Calculated properties

r2SCANh predicts that Ruddlesden-Popper Ba2ZrO4 has a theoretical band gap of 4.46 eV.
hybrid DFT (HSE06) gives K2NaAlP2 in Ibam, orthorhombic a theoretical band gap of 2.35 eV.
DFT (r2SCAN) gives AgCu2PS4 in I-42m a density of 4.44 g/cm³, an energy above competing phases of 0 meV/atom and a cohesive energy of 3.57 eV/atom.
r2SCAN, from the optical spectrum predicts that Sc12Ni6Bi in Im-3, cubic has a plasma energy of the free electrons of 1.73 eV.
r2SCAN+rVV10 gives NdScCl3 in C2/m, monoclinic (remark: 4f moments left out) a magnetic moment of 0.00 μB/atom.
DFT (r2SCAN) predicts that the Ca3Bi4(120) surface in Fdd2, orthorhombic has a surface energy of 0.49 J/m2.
DFT (r2SCAN) gives YPd2In4 in P4/mmm, tetragonal a volume of 21.7 Å³/atom.
Boltzmann equation in the hybrid HSE06, with P's mass set to 121.8 gives Cd2Sn2Sb3P in C2 (temperature: 300, mass of: P, mass: 121.8) (remark: k-mesh untested) a lattice thermal conductivity along b at 300 K by the Boltzmann equation in HSE06, with one element's mass changed of 5.21 W/(m K) and a lattice thermal conductivity along c at 300 K by the Boltzmann equation in HSE06, with one element's mass changed of 4.92 W/(m K).
DFT (r2SCAN) predicts that V6SiAs in Pm-3 has a volume of 12.9 Å³/atom.
r2SCAN+U gives PbMnO(BO3) in Pnma, orthorhombic a volume of 12.5 Å³/atom. In the lab, it shows a volume of 12.30 Å³/atom (299 K, diffraction).
HSEsol gives CaPb3Se4 in Cmmm a volume of 27.8 Å³/atom.
DFT (r2SCAN) predicts that Sr2Pd3Tl5 in Cmc21 has a density of 10.17 g/cm³, an energy above competing phases of 11 meV/atom, a cohesive energy of 3.06 eV/atom and a states at Fermi level of 0.51 per eV per atom.